Hf₄Ge₂Si₄SbTe [#38] by r²SCAN+rVV10 => total magnetic moment per atom 0.00 μB/atom
AgCu₂Na₂KP₂ [#13] by r2SCAN => calculated bandgap energy 0.77 eV
KCuHfSe3 [Cmcm] by HSE06 => calculated bandgap energy 1.15 eV; vs lab value: KCuHfSe3 (P21/m): band gap = 1.3 eV (powder, diffuse reflectance)
GaReO5 [P212121] by r2SCAN => total magnetic moment per atom 0.00 μB/atom
AlAuTe₂ [#122] by HSE06+D3 => enthalpy of formation -0.29 eV atom⁻¹
Co₄TaZr [#216], (211) facet by r2SCAN => surface formation energy 2.55 J/m²
Zn₄O₁₄Se₃ [#82] by HSE06 => volume 16.8 Å³ per atom
CaF₂ [#136], (110) facet by r2SCAN => surface formation energy 0.55 J/m²; vs lab value: CaF2 (Fm-3m): surface energy = 0.45 J/m² (298 K)
Na₂CaMn₂GeV₂O₁₂ [#142] by r2SCAN => ferromagnetic stabilization energy relative to the lowest competing magnetic order -7 meV per magnetic atom
ordered Hf₀.₅Zr₀.₅NI₀.₅Br₀.₅ [#11] by r2SCAN => enthalpy of formation -1.78 eV atom⁻¹
V₁₆BeAg₈Ca₃O₄₈ [#1], (100) facet by r2SCAN => surface formation energy 0.59 J/m²
Pt3GaGe5 [Pmn21], (100) surface by r2SCAN => WF 4.67 eV
SnHf₃O₈ [#3], Nb at the Hf position by the study of a defect in HSE06 (on r²SCAN's structures) => dopant donor level below the CBM (HSE06) 1.52 eV, EA − E_VBM of the defect (HSE06) 4.81 eV, deepest defect level from the nearest band edge (HSE06) 1.52 eV
Hf₃Sc₂ [#63] by PBEsol => theoretical density 9.35 g/cm3, energy above the convex hull of competing phases 1 meV/atom, electronic density of states at the Fermi level N(EF) 1.01 per eV per atom
SnTaS2 [R-3m], (0001) surface by r²SCAN+rVV10 => WF 6.03 eV
In3W2O4 [P21/m] by r²SCAN+rVV10 => enthalpy of formation -1.31 eV atom⁻¹